Au3P2 (space group #115) / MACE-MPA-0 (machine-learned potential) / ΔEf: 0.24 eV/atom
Rb2TaMnF6 (space group #225) / SCAN (remark: doubtful: a reported test of magnetic order or of stability may not show what is said of it) / magnetic moment: 0.20 μ_B/atom
KInRuH6 (space group #149) / DFT-PBEsol / V/N: 12.8 Å³ per atom
TaAl2 (space group #129) / hybrid DFT (HSE06) (remark: doubtful: it includes the strain energy of another functional's geometry) / ΔEf: 0.25 eV/atom
cubic Cs2NaAlF6, under biaxial strain of +2% in the (001) plane / DFT (LDA) / V/N: 15.1 Å³ per atom [observed: unstrained Cs2NaAlF6 (R-3m): volume 16.42 Å³/atom (diffraction)]
Y2SnSe4 (space group C2/m) / MACE-MPA-0 (machine-learned potential) (remark: without LO-TO splitting) / highest optical phonon frequency at Γ: 196 1/cm
Pt2CuAs (space group #225) / DFT (r2SCAN) / D_calc: 14.92 g/cc / avg. NN distance rNN: 2.673 Å / unit cell dimension a: 6.174 Å / average Pt-site bond length (8 nearest neighbors): 2.673 Å
Fr5HF4 (space group #87) / DFT-PBEsol / theoretical Eg^dir: 3.282 eV
Cd6TiO8 (space group Fm-3m) / SevenNet-0 (machine-learned potential) / longitudinal sound speed in the polycrystalline material: 5.090 km s⁻¹ / shear sound speed (polycrystalline): 2.341 km s⁻¹ / Debye temperature derived from elastic moduli: 325.9 K
Cd2STe (space group #122) / Stillinger-Weber (force field) / V/N: 29.1 Å³ per atom
NaZnP (space group #187) / AM05 / lowest q = 0 optical phonon frequency ν_opt (minus sign if imaginary): 112.6 1/cm
Hf2ZrSiO8 (space group I-4) / DFT-PBEsol / ⟨ε∞⟩: 4.840 / directionally averaged long-wavelength refractive index: 2.200 / birefringence Δn (ne − no): -0.074